According to RPBE, WVO4 (space group Pmma) (ferromagnetic order) has a magnetization M of 0.22 μB/atom. At the rSCAN level, W2MoVS8 (space group Pmm2) shows a density of states within about 0.4 eV of the Fermi energy of 0.222 states/eV per atom. According to Stillinger-Weber (force field), zinc-blende ZnSe (+1% [111] uniaxial strain) has an atomic volume of 22.9 Å³/atom. In the lab, unstrained ZnSe (F-43m) shows a volume of 22.55 Å³/atom (diffraction). At the LDA level, AlBNAs (space group P-6m2) shows an atomic volume of 15.1 Å³/atom. According to rVV10, GeBi2Sb2Te7 (space group P-3m1) has a cell parameter a of 4.417 Å, a length of lattice vector c of 24.12 Å, a ρ_calc of 6.630 g/cc and a mean NN distance of 3.100 Å. At the LDA level, WGe2 (space group P6_222) shows a theoretical bandgap of 0.00 eV. According to PET-OMAD-S (machine-learned potential), TaTi2C2N (space group P-3m1) has a C44 of 199.4 GPa, a Poisson's ratio (Voigt–Reuss–Hill average) of 0.235, a speed of sound (longitudinal, polycrystalline) of 7.558 km s⁻¹, a shear sound speed (polycrystalline) of 4.446 km s⁻¹ and a Debye temperature Θ_D from the average sound velocity of 679.7 K. At the revPBE level, TiO (space group P-6m2) (remark: doubtful: it includes the strain energy of another functional's geometry) shows an energy relative to the C2/m phase of 78.41 meV per atom. At the PBE level, CuOsCa2O6 (space group Fm-3m) shows a formation energy of -1.61 eV per atom. According to PBE+D3(BJ), In2B2N3P (space group P3m1) has an atomic volume of 13.1 Å³/atom. At the rigid-ion Morse (force field) level, Ge2Si3O10 (space group C2) shows a bulk modulus B of 64 GPa. At the EAM (force field) level, alpha-Zr (space group P6_3/mmc) (uniaxially strained by +1% along [0001], zero transverse strain) shows a min. optical phonon freq. at Γ (imag. as negative) of 87.81 1/cm. According to rev-vdW-DF2, PdTeSe (space group P3m1) has a density of states within about 0.2 eV of the Fermi energy of 0.486 states/eV per atom. According to PBE+D3(BJ), HfTiSSe3 (space group P3m1) (+1.5% [11-20] uniaxial strain) has an average lateral strain of -0.276 %. At the r2SCAN level, TlAlH4 (space group P4/mmm) (remark: doubtful: it includes the strain energy of another functional's geometry) shows an energy relative to the I4/mcm phase of 2.92 meV per atom. According to r2SCAN, Ga2NP (space group P-6m2) (remark: doubtful: it includes the strain energy of another functional's geometry) has a formation energy of 0.29 eV per atom.